According to PET-OMAD-S (machine-learned potential), InAl7N5AsP2 (Pm) (-2% uniaxial strain along [010]) has a mean atomic volume of 14.2 A^3/atom.
According to HISS, AlSiS₃ (#162) has a conduction-band effective mass of 0.42 m_0.
At the r2SCAN+rVV10 level, Ba2MnO3 (Immm) shows a net magnetic moment μ of 0.56 μ_B/atom.
At the PET-OMat-S (machine-learned potential) level, ZnSe (Fm-3m) (+3% biaxial strain in the (001) plane) shows a mean atomic volume of 20.2 A^3/atom. In the lab, unstrained ZnSe (F-43m) shows a volume of 22.76 Å³/atom (diffraction).
At the WC level, MnRhPtAl (#216) shows a density of states within about 0.2 eV of the Fermi energy of 0.513 states/eV per atom, an average Fermi velocity of 4.380 10⁵ m/s, a spin polarization around the Fermi energy of -15.62 % and a maximum site-projected spin moment of 3.695 μB.
According to RS-DDH, B₅N₄As (#82) (at the lattice parameters of B₅N₄P) has a calculated electronic band gap of 4.40 eV.
At the mBEEF level, Cs₂SnSb₂ (#72) shows an E_f of -0.48 eV per atom.
According to HSE06 hybrid DFT, MnNiIrPt (Pmmm) (on the lattice of VNiIrPt) has a calculated electronic band gap of 0.00 eV.
At the DFT (PBEsol) level, geikielite (MgTiO₃) shows a lowest zone-centre optic mode frequency (negative when imaginary) of 223.5 cm-1, a lattice thermal conductivity at 300 K, averaged over x, y and z of 11.22 W/(m K), a lattice thermal conductivity perpendicular to the c axis at 300 K of 11.59 W/(m K), a lattice thermal conductivity parallel to c (300 K) of 10.49 W/(m K) and an orientation-averaged phonon thermal conductivity at 300 K for isotopically pure material of 11.33 W/(m K). When it is measured, the thermal conductivity is 7.53 W/(m K) (commercial dielectric ceramic grade) and the thermal conductivity is 6.7 W/(m K) (ceramic, 298 K, 1.7% porosity).
According to DFT (PBEsol), RbKAu2Se2 (P-3m1) has a single-crystal elastic constant C44 of 13.03 GPa, a Poisson's ratio (Hill) of 0.334, a longitudinal wave speed cL in a polycrystal of 2.880 km s⁻¹, a S-wave velocity of the polycrystalline material of 1.438 km s⁻¹ and a Debye temperature from elastic constants of 158.7 K.
According to BEEF-vdW, TiNb2C2 (R-3m) has a mean atomic volume of 12.6 A^3/atom.
According to MACE-MPA-0 (machine-learned potential), RuRhZnSn (#216) has an E_f of -0.31 eV per atom.
At the DFT (PBEsol) level, ScAl2N3 (P-6m2) (+1.5% uniaxial strain along [1-100], other dimensions held) shows a calculated electronic band gap of 2.33 eV.
According to HSE06 hybrid DFT, Ag2In2SeSTe2 (P1) has an average distance between Se and its 4 nearest neighbours of 2.656 Å.
According to MACE-MPA-0 (machine-learned potential), Mg₂Rh₄GaSi (#123) has a single-crystal elastic constant C44 of 80.62 GPa, a Poisson's ratio (Hill) of 0.297, a longitudinal wave speed cL in a polycrystal of 5.759 km s⁻¹, a S-wave velocity of the polycrystalline material of 3.093 km s⁻¹ and a Debye temperature from elastic constants of 426.9 K.
According to r2SCAN meta-GGA, Sc₂InGaN₄ (#156) has a mean atomic volume of 14.0 A^3/atom.
According to DFT (PBEsol), ZnIn₂GeO₆ (#148) has a conduction-band effective mass of 0.18 m_0.
According to DFT (PBEsol), Ba₄SbBr₅ (#71) has a bulk modulus K of 23 GPa.
According to DFT (PBEsol), SrZrPt₂ (#123) has a lowest zone-centre optic mode frequency (negative when imaginary) of 73.14 cm-1.
According to mBJ, RbCdP (P4/nmm) (on the lattice of KCdP) has a calculated smallest valence-to-conduction band gap at the same k-point of 1.607 eV.
At the HSE06 hybrid DFT level, TiV₂ (#139) (remark: without LO-TO splitting) shows a highest-frequency Γ mode without LO–TO splitting of 336 cm-1.
At the optB88-vdW level, MgTiRu2 (P4/mmm) shows a density of states within about 0.2 eV of the Fermi energy of 0.925 states/eV per atom and an average Fermi velocity of 3.953 10⁵ m/s.
According to PET-MAD-S 1.6 (machine-learned potential), Au₂Cu (#129) has an E_f of 0.00 eV per atom.
According to DFT (PBEsol), AuLaO₂ (#166) has a mean atomic volume of 19.0 A^3/atom.